First-principles data

| Compound | Space group | System | Functional | Average volume per atom [A^3/atom] | experimental value |
|---|---|---|---|---|---|
| Al2Nb | No. 139 | under 9 GPa pressure | PET-OMAD-S (machine-learned potential) | 15.2 | - |
| Cs6CoZnCl10 | I-42m | at 4.5 GPa | DFT-PBEsol | 27.3 | - |
| O2Zr | No. 152 | - | rigid-ion Morse (force field) | 27.8 | O2Zr (P21/c): volume 11.88 Å³/atom (diffraction) |
| PtSnY | No. 216 | - | PET-OMat-S (machine-learned potential) | 24.6 | - |